Al₃GaAs₂Sb₂ in Pm; r²SCAN; calculated band gap 1.04 eV
AgIn2Sn2 in I4mm, (100) surface, 13.0 Å film; HISS; calculated band gap 0.00 eV
(110) Co₅MnTi₄ surface in P4/mmm, 4.2 Å thick film; PBEsol+DMFT; calculated band gap 0.00 eV
Hg₃ZnCd₂S₅Te in P1; PBEsol; calculated band gap 0.23 eV
(100) Ag₃Hf surface in P4/nmm, 8.0 Å thick film; r²SCAN; calculated band gap 0.00 eV
(110) CuPd₂Ta surface in P4/mmm, 4.0 Å thick film; PBEsol; calculated band gap 0.00 eV
(010) ZnP₂ surface in Pna2₁, 5.1 Å thick film; HISS; calculated band gap 0.00 eV [experiment: bulk ZnP2 (β): band gap 1.6 eV (single crystal, direct, forbidden transition, E perpendicular to c, optical absorption)]
(101̄1) 2H-Ag surface, 4.4 Å thick film; PBEsol; calculated band gap 0.00 eV [experiment: bulk Ag (Fm-3m): band gap 0 eV (a metal, no gap)]